First-principles data

HISS predicts that the monoclinic yttrium oxide (001) surface [C2/m, No. 12] (22.5 Å film) has a valence band maximum below the vacuum level of 3.56 eV.
r²SCAN predicts that the Rh2O3(II)-type indium oxide (010) surface (11.1 Å film) has an average distance from each atom to its closest neighbor of 2.116 Å, a height difference between the highest and lowest nuclei in the film of 10.52 Å and a closest atom–atom distance of 2.018 Å.
GGA-PBEsol gives Ni$_{\mathrm{Ru}}$ in Mg7 Ru1 Y3 [P6$_3$/mmc, No. 194] (1 in 4) a substitution energy of 0.20 eV.
HSE06 predicts that Vac$_{\mathrm{Se}}^{0}$ (site 3 of 3) in Cd6 S4 Se3 Zn1 [R3m, No. 160] (42-atom cell) has a calculated widest DOS gap near the Fermi level E$_F$ of 1.711 eV and a calculated HOMO-LUMO gap of 1.711 eV.
mBEEF gives the Pb3 Se1 Sn3 Te5 (110) surface [P2/m, No. 10] (3.9 Å film) a vacuum work function of 4.35 eV.
LDA predicts that S$_{\mathrm{Sn}}^{0}$ (next to 2 Se and 4 Te) in S1 Se1 Sn2 Te2 [C2/m, No. 12] (36-atom cell, from the pure elements) has an E$_{form}$ of 1.01 eV.
BLYP gives Mo2 Ta2 W3 [R$\bar{3}$m, No. 166] (remark: doubtful: it includes the strain energy of another functional's geometry) a formation energy per atom of -0.09 eV per atom.
r²SCAN predicts that an ultrathin sheet of Sn1 Te2 Zn1 [P6$_3$mc, No. 186] (2 layers) has a calculated minimum vertical band gap of 0.774 eV.
HSE06 gives the Co1 Ti3 (100) surface [Imm2, No. 44] (8.6 Å film) a vacuum work function of 3.42 eV.
MS-B86bl gives Mg substituting for Ca in CaTi2O4 [Cmcm] (1 in 6) a density of electronic states g(E) within roughly 0.4 eV on either side of the Fermi level of 0.400 states/eV per atom.
HSEsol predicts that Vac$_{\mathrm{Cu}}^{0}$ in Al4 Co2 Cu1 Ru1 [R$\bar{3}$m, No. 166] (32-atom cell) has a density of electronic states g(E) within roughly 0.4 eV on either side of the Fermi level of 0.377 states/eV per atom.
PBEsol+DMFT predicts that Te$_{\mathrm{S}}^{0}$ (site 6 of 7) in Mo2 S7 Te1 Ti2 [P3m1, No. 156] (36-atom cell) has a maximum PM-phase persistent d-shell moment of 0.332 Bohr magnetons and a largest instantaneous d-shell magnetic moment of 1.741 Bohr magnetons.
WC predicts that Pt$_{\mathrm{Au}}$ in A15 Ta$_3$Au (1 in 8) has a density of electronic states g(E) within roughly 0.4 eV on either side of the Fermi level of 1.095 states/eV per atom.
r²SCAN predicts that a neutral O vacancy in Li3BaNb4O12 [Im-3] (40-atom cell, from the pure elements) has an E$_{form}$ of 6.36 eV.
MN12-L gives strontium yttrium tantalate [I4/m, No. 87] a calculated bandgap of 4.61 eV. Experimentally, Sr2YTaO6 (P21/c) has an optical gap of 4.7 eV (at room temperature, from the onset of optical absorption).
HSE06+D3(BJ) gives an ultrathin sheet of Se6 Sn2 Ta1 [C2/m, No. 12] (2 layers) a vacuum work function of 5.32 eV.
r²SCAN predicts that the N3 Sc1 Zr2 (10$\bar{1}$0) surface [P$\bar{3}$m1, No. 164] (11.1 Å film) has a density of electronic states g(E) within roughly 0.2 eV on either side of the Fermi level of 0.346 states/eV per atom.
r²SCAN predicts that N$_{\mathrm{O}}$ in K1 O2 Rh1 [R$\bar{3}$m, No. 166] (25% N) has a total spin magnetic moment of the cell of 1 Bohr magnetons and a max. atomic spin moment m$_s$ of 0.460 Bohr magnetons.
BEEF-vdW predicts that Co2 Fe5 Ni1 Pd2 [P4/mmm, No. 123] has a density of electronic states g(E) within roughly 0.4 eV on either side of the Fermi level of 0.862 states/eV per atom, a spin polarisation in the vicinity of the Fermi level of -65.66 % and a max. atomic spin moment m$_s$ of 2.921 Bohr magnetons.
MACE-MPA-0 (machine-learned potential) gives Zr5In [Cmmm] a modulus of rigidity (Hill average) of 32.68 GPa, an E$_{Hill}$ of 87.63 GPa, an isotropic Poisson ratio (VRH) of 0.341, a longitudinal wave velocity of the polycrystalline aggregate of 4.397 km/s, an isotropic aggregate V$_S$ of 2.162 km/s and a Debye temperature from elastic constants of 255.7 K.
r²SCAN+D3(BJ) predicts that Cu substituting for Ag (5-fold site) in BaAg3Sn [I4mm] (1 in 15) has a substitution energy of 0.30 eV.
HISS gives the (11-20) surface of MgLa2HfO6 [R-3] (5.7 Å film) (remark: doubtful: it includes the strain energy of another functional's geometry) a surface energy γ of 1.12 J m⁻².
HISS gives Bi1 Co2 Ga1 Nb2 [I$\bar{4}$2d, No. 122] a calculated widest DOS gap near the Fermi level E$_F$ of 1.400 eV and a calculated HOMO-LUMO gap of 1.400 eV.
r²SCAN gives Vac$_{\mathrm{Si}}^{0}$ (site 1 of 3) in C6 Si5 Ti1 [R3, No. 146] (48-atom cell) an avg. 1NN radial relaxation around the defect (+ outward, − inward) of 0.222 Å and a maximum atomic displacement in the host lattice of 0.265 Å.
mBEEF gives the Al3 Au1 La3 Si2 (10$\bar{1}$0) surface [P$\bar{6}$2m, No. 189] (18.7 Å film) a vacuum work function of 2.48 eV.
LDA predicts that Ru$_{\mathrm{Mg}}^{0}$ in Mg1 O4 Ru1 [Pnc2, No. 30] (24-atom cell, from the pure elements) (remark: doubtful: it includes the strain energy of another functional's geometry) has an E$_{form}$ of 1.83 eV.
r²SCAN+D3(BJ)-ATM gives Vac$_{\mathrm{W}}^{0}$ (site 2 of 2) in Mo1 Se8 Ta1 W2 [Cm, No. 8] (24-atom cell, from the pure elements) an E$_{form}$ of 3.58 eV.
r²SCAN predicts that a slab cut parallel to the (100) plane of Al2 Au1 La1 Pt1 (about 9 Å thick (on the ordered crystal's own axes), with Ga for the outermost Al) has a density of electronic states g(E) within roughly 0.2 eV on either side of the Fermi level of 0.594 states/eV per atom.
r²SCAN+rVV10 predicts that the Cr3 Pd7 (010) surface [C2/m, No. 12] (7.7 Å film) (remark: not the ground state) has a vacuum work function of 4.69 eV.
HISS+SOC predicts that a neutral S vacancy (next to 3 Nb) in PtNb2S4Se2 [C2/m] (27-atom cell) has a density of electronic states g(E) within roughly 0.4 eV on either side of the Fermi level of 0.175 states/eV per atom.
HSE06 gives Co1 Os1 V2 [P4/mmm, No. 123] a total magnetic moment per atom of 0.73 μ_B/atom.
PET-OMAD-S (machine-learned potential) predicts that Cu1 Sb2 Sn1 [I$\bar{4}$2d, No. 122] has a formation energy per atom of 0.13 eV per atom.